Q: What does HSE06 give for stannite Cu2ZnSiTe4 in I-42m?
A: The lattice thermal conductivity along the a axis at 300 K from the Boltzmann transport equation with HSE06 is 7.76 W/mK, the phononic thermal conductivity κ_ph parallel to the crystallographic b axis at 300 K from the BTE at the HSE06 level is 7.76 W/mK, the BTE-predicted c-direction phonon thermal conductivity κ_ph at 300 K in HSE06 is 6.09 W/mK, the Λ at κ_cum/κ_L = 0.5 (HSE06 phonon BTE, 300 K) is 131.7 nm, the direction-averaged LTC in the isotopically pure limit at 300 K (phonon BTE at the HSE06 level) is 7.38 W/mK and the fractional four-phonon scattering rate Γ_4/Γ_tot of heat-carrying phonons at 300 K from the HSE06 Boltzmann transport equation (BTE) is 15.0 %.

Q: What does r2SCAN give for GaZnAgSe3 in C222_1, no. 20?
A: The shear modulus G is 22 GPa and the Young's modulus E is 59 GPa.

Task: estimate the r2SCAN+rVV10 result for the (130) surface of LaGaBiSb in C2221.
Answer: γ_surf 0.8 J m-2

Task: estimate the r2SCAN result for In4Se3 in Pnnm, no. 58.
Answer: calculated energy gap 0.5 eV
When In4Se3 (Pnnm) is measured, the band gap is 0.65 eV.

Task: estimate the HSE06 with spin-orbit coupling where it matters, averaged at 300 K, over all directions result for TiSn2O4 in P42/mbc.
Answer: direction-averaged hole mass from HSE06 1.34 m0

Task: estimate the r2SCAN+rVV10 result for HgBeS2 in I-42d.
Answer: total magnetic moment per atom 0.0 Bohr magnetons per atom

Task: estimate the r2SCAN result for the (114) surface of SrCdBi2 in I4/mmm.
Answer: γ_surf 0.5 J m-2

Task: estimate the HSE06 result for Ca4NaB3N6 in Im-3m, no. 229.
Answer: lattice thermal conductivity along the a axis at 300 K from the Boltzmann transport equation with HSE06 2.53 W/mK, phononic thermal conductivity κ_ph parallel to the crystallographic b axis at 300 K from the BTE at the HSE06 level 2.53 W/mK, BTE-predicted c-direction phonon thermal conductivity κ_ph at 300 K in HSE06 2.53 W/mK, Λ at κ_cum/κ_L = 0.5 (HSE06 phonon BTE, 300 K) 5.4 nm, direction-averaged LTC in the isotopically pure limit at 300 K (phonon BTE at the HSE06 level) 2.53 W/mK and fractional four-phonon scattering rate Γ_4/Γ_tot of heat-carrying phonons at 300 K from the HSE06 Boltzmann transport equation (BTE) 25.4 %

Q: What does r2SCAN give for the (011) surface plane of GePo2O6 in P2_1/c, no. 14?
A: The γ_surf is 0.6 J m-2.

Q: What does r2SCAN give for Cu3Na3P2 in R-3m, no. 166?
A: The mass density is 3.65 g/cm^3, the E_hull (compound itself excluded from the hull) is -17 meV/atom and the cohesive energy is 3.12 eV per atom.

Task: estimate the r2SCAN result for the (001) surface plane of Ti2Sr2BaO7 in I4/mmm, no. 139.
Answer: γ_surf 0.7 J m-2

Task: estimate the r2SCAN result for the (10-11) surface plane of In2TeO6 in P321, no. 150 (remark: may be polar).
Answer: γ_surf 1.3 J m-2

Task: estimate the Boltzmann equation in r2SCAN+rVV10 result for SnPb4Te5 in R-3m, no. 166.
Answer: ratio of coherence conductivity κ_c to total lattice thermal conductivity κ_L at 300 K (BTE with the r2SCAN functional) 31.00 %, ratio of maximum to minimum directional lattice thermal conductivity at 300 K from the Boltzmann transport equation with the r2SCAN functional 1.01, minimum principal component of κ_ph(300 K) from the BTE at the r²SCAN level 1.13 W/mK, average phonon linewidth-to-frequency ratio at 300 K from the Boltzmann transport equation with r2SCAN 5.80 % and average κ_lat (r2SCAN+vdW, 300 K) 1.13 W/mK
As measured, Pb0.8Sn0.2Te (alloy, Fm-3m) has a thermal conductivity of 0.92 W/(m K) (295 K, less the electrons' part).

Task: estimate the r2SCAN+rVV10 result for B3 BeTe.
Answer: cell volume per atom 22 Å³ per atom

Task: estimate the r2SCAN+rVV10 result for ZrY3O6 in R-3, no. 148.
Answer: total magnetic moment per atom 0.0 Bohr magnetons per atom

Q: What does linear response in r2SCAN give for GaIn2 in I4/mcm, no. 140?
A: The electron-phonon coupling constant λ is 1.49.